Calculated properties

Crystal & Symmetry & Case & lab value & Theory & Remark & Result \\
\hline
orthorhombic Ag$_3$AuCu$_2$In$_2$ & Pmm2 & - & - & optB88-vdW & - & E$_f$ 0.1 eV per atom \\
monoclinic AlO$_4$Ta(001) surface & C2/m & t$_{film}$ = 6.2 Å & - & PBE0@PBE & - & calculated smallest direct gap 6.990 eV \\
SiGeO4 & I41md & (110) surface, 8.6 Å film & - & DFT-PBEsol & - & ionization potential 8.5 eV \\
tetragonal Ge$_2$Si & I4/mmm & - & - & DFT (LDA) & - & cell volume per atom 17 Å³/atom \\
Pd2PtSeS5 & - & sheet & - & DFT-HSE06 & doubtful: it includes the strain energy of another functional's geometry & enthalpy of mixing from the two-dimensional end members Pt$_3$SeS$_5$ and Pd$_3$SeS$_5$ of the same structure type 0.711 meV per atom \\
KRbAgAlF6 & F-43m & neutral K vacancy, 40-atom cell, from the pure elements & - & DFT-r2SCAN & doubtful: it includes the strain energy of another functional's geometry & defect formation enthalpy ΔH$_f$ 5.1 eV \\
B2NAs & Cm & (010) surface, 8.4 Å film & - & DFT-PBEsol & - & CBM depth below vacuum 4.3 eV \\
cubic Hg$_4$STe$_3$ & P$\bar{4}$3m & - & - & SCAN & doubtful: it includes the strain energy of another functional's geometry & mixing energy relative to HgTe and HgS in the F$\bar{4}$3m structure 22.64 meV per atom \\
tetragonal InKTe$_2$(101) surface & I4/mcm & t$_{film}$ = 8.5 Å & - & DFT-PBE & - & CBM depth below vacuum 3.4 eV \\
IrPd & P4/mmm & - & - & DFT-PBE & - & cell volume per atom 15 Å³/atom \\
Rh & Fm-3m & - & - & DFT-PBEsol & - & mean density of states in a window of roughly ±0.4 eV centred on E$_F$ 1.370 states/eV per atom \\
WMoS2Se2 & P-6m2 & Sb substituting for W, 1 in 4 & WMoS2Se2 (alloy, P63/mmc): optical gap 1.74 eV (nanostructure, UV-Vis absorbance) & DFT (LDA) & - & calculated largest eigenvalue gap in the neighborhood of the Fermi level 0.254 eV; calculated energy gap between occupied and unoccupied states 0.000 eV \\